Simulation summary

With LDA, we obtain for IIn2P (space group P3m1) a density of states within about 0.4 eV of the Fermi level of 0.211 states/eV per atom.

Calculations on CuPt-ordered InP0.5As0.5 ([0001] axis strained uniaxially by +0.5%) with PET-MAD-S 1.6+D3(BJ) (machine-learned potential) yield a lowest optical phonon at the zone centre (negative if imaginary) of 46.67 cm⁻¹.

Calculations on O6Pb2SnZr (space group P4mm) with vdW-DF-C09 yield an energy of formation of -2.15 eV per atom.

With PBE, we obtain for Li7O6Sb (space group R3) a density of 3.318 g/cm³, a mean distance to the nearest neighbour of 1.939 Å, a lattice constant a of 5.603 Å, a lattice constant c of 14.71 Å and a mean distance from the Sb site to its 6 nearest neighbours of 2.036 Å. When it is measured, a = 5.393, c = 15.084 Å (diffraction).

With PBEsol, we obtain for K2NiO2 (space group I4/mmm) ((001)-plane biaxial strain: -3%) (remark: without LO-TO splitting) a top optical phonon of 826 cm⁻¹.

Calculations on Ba2O6PbSn (space group P4/mmm) with SevenNet-0 (machine-learned potential) yield a volume of 15.6 Å³ per atom.

With PBE, we obtain for diamond-cubic germanium (P = 3 GPa) a bulk modulus of 72 GPa. In the lab, Ge (diamond, Fd-3m) at ambient pressure shows a bulk modulus of 75 GPa (single crystal, adiabatic).

Calculations on MgMoO4 (magnesium molybdate) (space group Cmcm) with LAK (remark: doubtful: it includes the strain energy of another functional's geometry) yield an energy of formation of -2.62 eV per atom. When MgMoO4 (C2/m) is measured, the formation enthalpy is -329.9 kcal/mol (298 K).

With PBEsol, we obtain for ZnS (zinc(II) sulfide) (space group P63mc) (+4.5% biaxial strain parallel to (0001), zero out-of-plane strain) a mean distance to the nearest neighbour of 2.358 Å, a shortest distance from Zn to its first shell of neighbours of 2.357 Å and a longest distance from Zn to its first shell of neighbours of 2.401 Å.

With r2SCAN, we obtain for ordered Hf0.5Zr0.5Si (space group Pmc21) a theoretical band gap of 0.00 eV.

With LDA, we obtain for InBN2 (space group P3m1) (on the lattice of GaBN2) a hole mass (harmonic mean over directions) of 0.675 m_e.

With PBEsol, we obtain for Pb4S2SnTe3 (space group C2/m) (+1% biaxial strain parallel to (001), zero out-of-plane strain) a mean distance to the nearest neighbour of 2.999 Å, a shortest distance from Te to its first shell of neighbours of 3.125 Å and a longest distance from Te to its first shell of neighbours of 3.299 Å.

With SCAN, we obtain for antiperovskite CCo3Sn (treated as non-magnetic) a theoretical band gap of 0.00 eV.

Calculations on NbO8Ti2V (space group Pmmm) (+2% biaxial strain parallel to (100), zero out-of-plane strain) with SevenNet-0 (machine-learned potential) yield an energy relative to the unstrained cell of 10.56 meV/atom and a mean in-plane stress, positive in tension of 7.205 GPa.

With PET-OMAD-S+D3(BJ) (machine-learned potential), we obtain for orthorhombic lanthanum orthotantalate ((001)-plane biaxial strain: +3.6%) a volume of 14.4 Å³ per atom. In the lab, unstrained LaTaO4 (Cmc21) shows a volume of 13.72 Å³/atom (diffraction).

With HSE06, we obtain for O8TiV3 (space group Immm) a largest spin moment on one atom of 0.838 μB.

Calculations on Ni3PtSi2Ti2 (space group Pm) with SevenNet-l3i5 (machine-learned potential) yield a lowest optical phonon at the zone centre (negative if imaginary) of 86.14 cm⁻¹.

With r2SCAN, we obtain for Li2Mn3SeO8 (space group R-3m) a largest spin moment on one atom of 3.950 μB.

Calculations on MgZn3S4 (space group P-43m) (-1.5% biaxial strain in the (111) plane) with HSE06@PBE yield a theoretical smallest direct gap of 3.396 eV. Experiment gives Zn0.75Mg0.25S (alloy, P63mc) a band gap of 3.95 eV (film, 300 K, optical transmission).

Calculations on perovskite CrO3Tl with PBE+U yield a net moment of 0.00 μB per atom.

Calculations on ZnTiO3 (zinc metatitanate) (space group Pm-3m) with SCAN (remark: doubtful) yield a density of states within about 0.2 eV of the Fermi level of 0.038 states/eV per atom.

Calculations on C (carbon) (space group Fd-3m) ((001)-plane biaxial strain: +1.2%) with vdW-DF-cx (remark: without LO-TO splitting) yield a top optical phonon of 1278 cm⁻¹. When unstrained C (diamond, Fd-3m) is measured, the highest zone-centre phonon is 1331 cm⁻¹ (Raman).

With PBE, we obtain for AlAuCdS4 (space group R3m) a density of states within about 0.2 eV of the Fermi level of 0.499 states/eV per atom.

Calculations on GaAlSb2 (space group P-4m2) (+1% uniaxial strain along [110]) with LDA yield an energy relative to the unstrained cell of 0.557 meV/atom and a uniaxial stress, positive in tension of 0.636 GPa.

Calculations on AuInS3 (space group C2/c) ((100)-plane biaxial strain: -1.2%) with HSE06@PBE yield a theoretical smallest direct gap of 1.415 eV.

Calculations on TiOF2 (titanium oxydifluoride) (space group P4/mmm) (P = 3 GPa) with PBE yield a volume of 14.1 Å³ per atom.

With PBE+D3(BJ), we obtain for CaH2 (space group P42/nmc) (at 16 GPa) a volume of 10.2 Å³ per atom. Measurements on CaH2 (Pnma) at ambient pressure find a volume of 12.25 Å³/atom (150 K, diffraction).

Calculations on a freestanding sheet of S4SnTi (-3% in-plane biaxial strain) with MACE-MPA-0 (machine-learned potential) yield a lowest optical phonon at the zone centre (negative if imaginary) of -66.80 cm⁻¹.

Calculations on half-Heusler TaFeSb (space group F-43m) (+3% uniaxial strain along [110], other dimensions held) with PBE yield an energy relative to the unstrained cell of 13.22 meV/atom and a uniaxial stress, positive in tension of 7.902 GPa.

With PBE, we obtain for ScInSe3 (space group Cm) a mean distance from the Se site to its first shell of neighbours of 2.837 Å.

Calculations on a freestanding sheet of Bi2GeTe4 (uniaxial strain of -1.6% in the sheet plane, transverse to the shortest primitive vector) with PW91 yield an ionization potential of 4.99 eV.

With GLLB-SC, we obtain for Ge2Bi2Te5 (space group Cm) a hole mass (harmonic mean over directions) of 0.279 m_e.